Computed values

| compound | space group | case | method | remark | result | expt. |
|---|---|---|---|---|---|---|
| ordered TiSi0.75Ge0.25 | Fmmm | [001] axis strained by +2.4%, remaining dimensions unchanged | MACE-MPA-0 (machine-learned potential) | - | energy relative to the unstrained cell 2.707 meV/atom; uniaxial stress, positive in tension 2.374 GPa | - |
| orthorhombic PVO4 | Cmcm | spin-polarized, FM | DFT (PBE) | doubtful | density of states within about 0.4 eV of the Fermi level 0.380 states/eV per atom; spin polarisation near the Fermi level 100 % | - |
| Ca2AuGaO4 | P4/mmm | - | WC | - | density of states within about 0.2 eV of the Fermi level 0.147 states/eV per atom | - |
| MgZn5Se6 | R3 | - | DFT (PBEsol) | - | hole mass (harmonic mean over directions) 0.299 m_e | - |
| CuAlAsI | - | free-standing 2D crystal, biaxial in-plane strain ε = +4.8% | DFT (PBE) | doubtful | work function 4.4 eV | - |
| germanium selenide (GeSe) | P6_3/mmc | - | r2SCAN+rVV10 | - | density of states within about 0.2 eV of the Fermi level 0.100 states/eV per atom | - |
| Sr3ZrTi2O9 | P-3m1 | - | DFT (PBEsol) | - | formation energy -3.3 eV per atom | - |
| Sn2CO | R-3m | - | revTPSS | - | density of states within about 0.2 eV of the Fermi level 0.374 states/eV per atom; mean Fermi velocity 6.214 10⁵ m/s | - |
| vacancy-ordered double perovskite potassium hexabromoplatinate | Fm-3m | - | revPBE | doubtful | hole mass (harmonic mean over directions) 1.559 m_e | - |
| ordered Sn0.5Ge0.5 | F-43m | - | DFT (PBE) | - | bulk modulus 46 GPa | - |
| ordered PbS0.5Se0.25Te0.25 | Pm | - | optB88-vdW | - | electron effective mass 0.33 electron masses | - |
| HfWV2O8 | Cmmm | ferromagnetic (010) sheets with alternating magnetization | DFT-LDA | doubtful: it includes the strain energy of another functional's geometry | energy relative to the ferromagnetic start 35.60 meV per V atom | - |
| TiPtSi | Pnma | - | PET-MAD-S 1.6 (machine-learned potential) | - | lowest optical phonon at the zone centre (negative if imaginary) 70.16 cm⁻¹ | - |
| TaMo | Pm-3m | - | rSCAN | - | volume 17 Å³ per atom | - |
| SrHfO3 | Imma | - | DFT (PBEsol) | - | electron effective mass 0.56 electron masses | - |
| cubic gallium nitride | - | (110) plane strained biaxially by +2.4%, remaining dimensions unchanged | GFN1-xTB (tight binding) | without LO-TO splitting | highest zone-center phonon 390 cm⁻¹ | unstrained GaN (F-43m): highest zone-centre phonon = 552 cm⁻¹ |